With the RPA on formation and cohesion (on PBEsol's orbitals), we obtain for LaPt$_2$Si in Cmcm a formation energy by the RPA of -1.10 eV per atom. Calculations on KCuHfS3 in Cmcm with HSE06 yield a calculated least direct gap of 1.68 eV. When KCuHfS3 (Cmcm) is measured, the optical gap is 1.7 eV (roughly, at an unstated temperature, by diffuse reflectance, on a powder). Calculations on K$_2$Ag$_4$Cr$_3$O$_{12}$ in P1 with PBEsol yield a volume of 15.6 Å³/atom. With r2SCAN+rVV10, we obtain for Li2NiF6 in P42/mnm a calculated band gap of 2.13 eV. With r2SCAN+U, we obtain for La2FeAlO6 in P21/c an energy of formation of -3.26 eV/atom. With PBE, we obtain for Cu$_5$Sn$_2$S$_7$ in C2 a density of 4.60 g/cm³, an energy above competing phases of -30 meV/atom, a cohesive energy of 3.59 eV/atom and a states at Fermi level of 0.38 per eV per atom. Calculations on RbTcClF$_4$ in Ima2 with r2SCAN yield an energy of formation of -2.42 eV/atom. Calculations on NaLiOs2O6 in R32 with r2SCAN yield a calculated band gap of 0.96 eV. With r2SCAN, we obtain for Li$_2$GeO$_3$ in Cc a calculated band gap of 4.22 eV. When Li2GeO3 (Cmc21) is measured, the optical gap is 6.0 eV. Calculations on Li$_2$CoO$_3$ in C2/m (double counting: following, kelvin: 600) with PBEsol+DMFT at 600 K yield a magnetic ions' share of the states at the poorer edge of that gap of 76 %. Calculations on Li$_2$YGa in Pmma with PBE yield a density of 3.36 g/cm³, a cohesive energy of 2.78 eV/atom and a states at Fermi level of 0.63 per eV per atom. Calculations on Rb$_2$TiO$_3$ in Cmcm (no spin) with r2SCAN yield an energy of formation of -2.60 eV/atom. With r2SCAN+U, we obtain for LiVO$_2$F$_2$ in P2$_1$ a capacity for Li of the first step of oxidation of 105 mAh/g and a capacity for Li of the first step of reduction of 63 mAh/g. Calculations on CdZrF$_6$ in Fm$\bar{3}$m with r2SCAN yield a net moment of 0.00 μB/atom. With r2SCAN+rVV10, we obtain for MgBe$_3$C$_2$ in P4/nmm an energy of formation of -0.12 eV/atom. Calculations on Gd$_3$TlC in Pm$\bar{3}$m with r2SCAN yield a bulk modulus of 76 GPa. With vdW-DF3-opt2, we obtain for Bi2CuO2Br3 in Cmcm a volume of 21.9 Å³/atom. Calculations on Tc$_2$MnB$_3$ in Cmcm with r2SCAN yield a density of 8.28 g/cm³, a cohesive energy of 6.14 eV/atom and a states at Fermi level of 0.412 per eV per atom. With r2SCAN, we obtain for Sc$_2$ZrFe$_6$ in I4$_1$/amd a largest atomic moment of 2.50 μB, a magnetisation of 0.91 T and a size of the spin polarisation at Fermi level of 34 %. With PBE, we obtain for KBa2MnTe4Br in I4/mcm a density of 4.69 g/cm³, an energy above competing phases of 143 meV/atom and a cohesive energy of 3.30 eV/atom. Calculations on LuNiP in Pnma with PBE yield a net moment of 0.00 μB/atom. With r2SCAN+rVV10, we obtain for Hg$_2$O in P6$_1$22 a shear modulus of 12 GPa and a Young's modulus of 32 GPa. With PBE, we obtain for A-site-ordered perovskite CaCu$_3$V$_4$O$_{12}$ a density of 5.31 g/cm³, an energy above competing phases of 116 meV/atom, a cohesive energy of 5.51 eV/atom and a states at Fermi level of 0.28 per eV per atom. With r2SCAN, we obtain for MoNiB in Pnma a density of 8.98 g/cm³, an energy above competing phases of 15 meV/atom, a cohesive energy of 5.90 eV/atom and a states at Fermi level of 0.59 per eV per atom. With r2SCAN+rVV10, we obtain for I6Ni2Pd in #162 a volume of 29.6 Å³/atom. Calculations on Cr(IO$_3$)$_3$ in P6$_3$ with r2SCAN yield an energy of formation of -0.70 eV/atom. With PBE, we obtain for inverse perovskite Er$_3$InN an energy of formation of -1.01 eV/atom. With r2SCAN+U fit to orders, Monte Carlo, we obtain for K$_2$Ni$_2$CoF$_9$ in P3m1 a Néel temperature by the fit to orders of 305 K. With HSE06, we obtain for Ra2BaTeO6 in C2/m a calculated least direct gap of 5.12 eV. Calculations on BaNi$_5$P$_3$ in Cmcm with r2SCAN yield a volume of 14.0 Å³/atom. With r2SCAN, we obtain for ScCrSi in P4/nmm an energy of formation of -0.59 eV/atom. With r2SCAN+D4, we obtain for (C$_4$H$_4$N$_2$)(C$_2$N$_2$S)$_2$ in P$\bar{1}$ a volume of 13.1 Å³/atom.